Calculated properties

Mn$_{6}$FeO$_{8}$ in C2/m by r²SCAN → largest on-site spin moment 4.360 μ_B
LiCoF$_{4}$ in P2$_{1}$/c, uniaxial strain ∥ [010]: -1% by GGA-PBE → largest on-site spin moment 3.015 μ_B, E(ε) − E(0) 0.258 meV/atom, uniaxial stress (tension positive) -0.464 GPa [measured: unstrained LiCoF4 (P21/c): ordered moment = 3.62 μB (for Co, 2 K, neutron powder diffraction)]